DFT results

We ran r2SCAN on a (110)-oriented surface of monoclinic Al13Co4 (C2/m, No. 12) (ISPIN = 1) and found that its surface energy γ is 1.51 J/m2.
We ran r2SCAN+rVV10 on monoclinic BaSb3 (C2/m, No. 12) and found that its B0 is 32 GPa.
When GaN is calculated with r2SCANh, the computed minimum direct energy gap is 3.13 eV, the ρ is 6.16 g cm⁻³ and the formation energy ΔEcp relative to the most competing phases is -668 meV per atom. In the lab, GaN (P63mc) shows a band gap of 3.51 eV (wurtzite, 2 K) and a density of 6.1 g/cm³ (298 K).
We ran G0W0 from r2SCAN (with r2SCAN's spin-orbit coupling added) on rhombohedral BiN9 (R-3, No. 148) and found that its computed smallest direct gap from G0W0 with spin-orbit coupling is 3.67 eV and its computed offset of the smallest direct gap above the band gap in G0W0 with SOC is 0.02 eV.
When the P interstitial (P_{i}) in rhombohedral Mg2TeSe (R3m, No. 160) is calculated with the study of a defect (r2SCAN+rVV10, against HSE06's band edges), the formation energy of the defect with the Fermi level at mid-gap, under growth conditions that favour it is 2.42 eV and the midgap interstitial formation energy E_form relative to the elemental phase is 2.42 eV.
When HfZrC2 (P4/nmm) is calculated with r2SCAN, the elastic shear modulus is 183 GPa and the Young's modulus of elasticity is 437 GPa.
When orthorhombic HfCa2O4 (Pbam, No. 55) is calculated with r2SCAN+rVV10, the volume is 13.0 Å³/atom.
We ran r2SCAN on tetragonal CoFe2B2 (P4/mbm, No. 127) and found that its elastic shear modulus is 157 GPa and its Young's modulus of elasticity is 387 GPa.
We ran r2SCAN on cubic Rh31Ta (Pm-3m, No. 221) and found that its E_form is -0.07 eV per atom.
We ran r2SCAN+rVV10 on orthorhombic Ni3TmAs2 (Pmmn, No. 59) and found that its ρ is 9.60 g cm⁻³, its formation energy ΔEcp relative to the most competing phases is -4 meV per atom and its DOS at the Fermi level is 0.55 per eV per atom.
When Sb4Se3S3 (Pmc21) is calculated with an optimally tuned hybrid (PBE-based), the tuned short-range Hartree–Fock exchange fraction is 19.6 % and the Wannier spread Ω of the orbital used for tuning is 2.97 Å².
We ran r2SCAN on PtIn6Ga2O8 (Fm-3m) and found that its magnetization M is 0.00 Bohr magnetons per atom.
We ran RPBE on monoclinic Bi5Sn2In5 (C2/m, No. 12) (remark: +0.83 eV on another face) and found that its RPBE adsorption energy of O relative to that of CO is 0.49 eV.
We ran the study of a defect (r2SCAN, against HSE06's band edges) on Mg on Lu's site in LuAl3C3 (P63/mmc) and found that its formation energy of the defect with the Fermi level at mid-gap, under growth conditions that favour it is 0.15 eV.
When a (110)-oriented surface of cubic Tc2VTi (Fm-3m, No. 225) is calculated with r2SCAN, the work function Φ is 4.55 eV.
We ran the study of adsorption in HSE06+D4 (starting from r2SCAN's structures) on a (100)-oriented surface of orthorhombic Mo3In2O12 and found that its HSE06-D4 adsorption energy of OH is 2.29 eV.